Au3Ag2In2Sn3 (space group Pm) / SCAN / calculated VBM–CBM gap: 0.00 eV
MgGeN2 (space group P21/c), +2% biaxial strain in the (010) plane, other dimensions held / RPBE / calculated VBM–CBM gap: 1.90 eV; vs experimental value: MgGeN2 (Pna21): band gap = 4.28 eV (film, optical transmittance)
Ba2SrP2O8 (space group R-3m) / LDA / calculated VBM–CBM gap: 5.44 eV
GeSiO4 (space group P21) / HSEsol / calculated VBM–CBM gap: 5.87 eV
SnO2 (space group P42/mnm), in the unit cell of TiO2 / PBEsol / calculated VBM–CBM gap: 2.88 eV; vs experimental value: unstrained SnO2 (P42/mnm): band gap = 3.6 eV (bulk)
Sr3HfTiO7 (space group I4mm), (110) in-plane biaxial strain of -1% / r²SCAN / calculated VBM–CBM gap: 2.30 eV
PtNi3Al4 (space group P4/mmm), -4.5% uniaxial strain along [110] / r²SCAN / calculated VBM–CBM gap: 0.00 eV
Pb2AlNbO6 (space group P4/mmm), (110) in-plane biaxial strain of +3.6% / PBE0@PBE / calculated VBM–CBM gap: 3.27 eV
PbOSe (space group P213) / HSE06 / calculated VBM–CBM gap: 0.00 eV
InGa2AlO6 (space group R3) / HSE06@PBE / calculated VBM–CBM gap: 3.99 eV
BaHfTi2O7 (space group Imma), 8 GPa / HSE06 / calculated VBM–CBM gap: 4.18 eV
SrZrO3 (space group Imma) / WC / calculated VBM–CBM gap: 3.58 eV
wurtzite MgO (space group P63mc), +0.8% uniaxial strain along [0001] / HSE06@PBE / calculated VBM–CBM gap: 5.09 eV; vs experimental value: unstrained MgO (Fm-3m): band gap = 7.8 eV (direct)
Ga4P2AsSb (space group Cm) / HSE06 / calculated VBM–CBM gap: 0.87 eV
Rb2Pd3Se4 (space group Fddd), +1% uniaxial strain along [010] / LAK / calculated VBM–CBM gap: 1.19 eV
CrHg6 (space group Fm-3m) / WC / calculated VBM–CBM gap: 0.00 eV
cubic CaMoO3, 12 GPa / PW91 / calculated VBM–CBM gap: 0.00 eV
ZrSnGeSi3N8 (space group R3m), -1.2% [0001] uniaxial strain / LDA / calculated VBM–CBM gap: 1.05 eV
rutile TiO2 (space group P42/mnm), +2.25% biaxial strain in the (001) plane / PBE / calculated VBM–CBM gap: 1.90 eV; vs experimental value: unstrained TiO2 (rutile, P42/mnm): band gap = 3.0 eV
Al3As2Sb (space group P3m1), +0.75% [0001] uniaxial strain / HSE06@PBE / calculated VBM–CBM gap: 1.31 eV
TaNbO5 (space group P21/m), 8 GPa / PBEsol / calculated VBM–CBM gap: 2.13 eV
HgZn3Se2Te2 (space group Pmm2), under biaxial strain of +1% in the (001) plane, other dimensions fixed / r²SCAN / calculated VBM–CBM gap: 0.68 eV
ZnS (space group P63/mmc) / PBE / calculated VBM–CBM gap: 0.69 eV; vs experimental value: ZnS (cubic, F-43m): band gap = 3.68 eV (298 K)
MoSSe, 2D sheet / HSE03 / calculated VBM–CBM gap: 1.95 eV
GeSnO4 (space group P-4m2) / GW (G₀W₀@PBE) / calculated VBM–CBM gap: 1.61 eV
Ga4Te3Se (space group P3m1) / PBE0@PBE / calculated VBM–CBM gap: 1.44 eV
Ga2AlNP2 (space group Imm2), 20 GPa / GW (G₀W₀@PBE) / calculated VBM–CBM gap: 1.37 eV
CaLuNH2 (space group P-6m2) / LDA / calculated VBM–CBM gap: 0.00 eV
Hf2ZrNb3N6 (space group P3m1), (0001) in-plane biaxial strain of +2% / WC / calculated VBM–CBM gap: 0.00 eV
NbMnIrNi (space group Pmm2), +0.5% [100] uniaxial strain / PBEsol / calculated VBM–CBM gap: 0.00 eV
SnGe3Se3Te (space group Pm), strained +3.6% in shear between [100] and [010] / LDA / calculated VBM–CBM gap: 0.25 eV
Na3LiS4 (space group P-6m2), -3% uniaxial strain along [0001], other dimensions held / PBEsol / calculated VBM–CBM gap: 1.22 eV